DFT results

Calculations on MgCdS2 in P3m1 (at 4 GPa) with HSE06 yield a calculated band gap of 3.40 eV. With PET-OMat-S (machine-learned potential), we obtain for Zr₃Si₃N₈ in R3 ((0001) plane strained biaxially by -1.2%) a cell volume per atom of 11.8 Å3/atom. Calculations on millerite (NiS) with RPBE yield a mean density of states in a window of roughly ±0.2 eV centred on EF of 0.466 states/eV per atom. With PBEsol, we obtain for TaSi7C4Ge4 in P3m1 a volumetric mass density of 5.068 g/cm^3, a mean NN distance of 2.148 Å, a cell length a of 3.087 Å, a c-axis length of 28.43 Å and a mean bond length between the Ta site and its 3 nearest neighbours of 2.066 Å. With PBEsol, we obtain for Ti2SiGe in Pmmm a distance from Ti to its farthest first-shell neighbor of 2.876 Å. Calculations on a nanosheet of PtSSe (strained +1.2% along both in-plane axes) with PBEsol (remark: doubtful) yield a VBM depth below vacuum of 6.04 eV. With PET-MAD-S 1.6 (machine-learned potential), we obtain for Ca2AsCl in P3m1 (+3% biaxial strain in the (0001) plane) a cell volume per atom of 31.1 Å3/atom. With PBEsol, we obtain for Ge₂SnN₄ in Cc a cell volume per atom of 12.4 Å3/atom. Calculations on alpha-PbO2-type SnO₂ in Pbcn with PBEsol0 yield a calculated band gap of 3.27 eV. Experiment gives SnO2 (Pbcn) a band gap of 3.74 eV (film, optical transmission). Calculations on MnCuO₂ in P1̄ ((100) plane strained biaxially by -1.2%) with PBEsol yield a largest on-site spin moment of 3.463 Bohr magnetons, an E_strain of 2.493 meV atom⁻¹ and an average in-plane normal stress (+ tensile, − compressive) of -2.740 GPa. Experimentally, unstrained MnCuO2 (triclinic, magnetically ordered, P-1) has an ordered moment of 3.05 μB (powder, for Mn, earlier neutron diffraction). Calculations on MnCoLuO₄ in R3m (-4.5% equibiaxial strain in (0001), other strain components zero) with PBE yield a total magnetic moment per atom of 0.94 μ_B/atom. Calculations on a nanosheet of GeS (in the unit cell of GeSe) with PBE yield a VBM depth below vacuum of 5.25 eV.